First-principles data

monoclinic Sn₃O₄ in No. 14 by HSE06 hybrid DFT -> calculated direct band gap 2.76 eV, calculated SOC-corrected band gap 2.48 eV; vs measured: Sn3O4 (P21/c): band gap = 2.46 eV (powder, nanostructure, UV-vis diffuse reflectance)
tetragonal Ba₃SiO₅ in No. 140 by HSE06 hybrid DFT -> calculated direct band gap 5.04 eV, calculated SOC-corrected band gap 4.98 eV